DFT results

With HSE06 hybrid DFT, we obtain for tetragonal VNbN2 (P4/mmm) a calculated band gap of 0.0 eV.

Calculations on orthorhombic perovskite cadmium metastannate with HSE06@PBE yield a calculated band gap of 2.5 eV. In experiments on CdSnO3 (Pnma), the optical gap is 3.0 eV (at an unstated temperature).

With DFT (PBE), we obtain for a sheet of TiSnSe2S2 (on the lattice of ZrSnSe2S2) a calculated band gap of 0.0 eV.

With DFT (PBEsol), we obtain for CuAu-I ordered InGaAs2 (uniaxial [110] strain of +3%, laterally clamped) a calculated band gap of 0.0 eV. In experiments on Ga0.5In0.5As (alloy, F-43m), the band gap is 0.72 eV (polycrystal, 300 K, direct, n = 5e16 to 2.5e18 cm-3, photoconductivity).

Calculations on Ba2HfPbO6 (P4/mmm) with DFT (PBE) yield a calculated band gap of 0.3 eV.

With AM05, we obtain for lacunar spinel Mo4AlS8 (F-43m) (at p = 4.5 GPa) a calculated band gap of 0.0 eV.

Calculations on trigonal HfSnO4 (P-3m1) ((0001)-plane biaxial strain: +1%) with HSE06@PBE yield a calculated band gap of 3.4 eV.

With HSE06 hybrid DFT, we obtain for Bi2FeAlO6 (R-3) (-2% biaxial strain in the (0001) plane) a calculated band gap of 3.1 eV.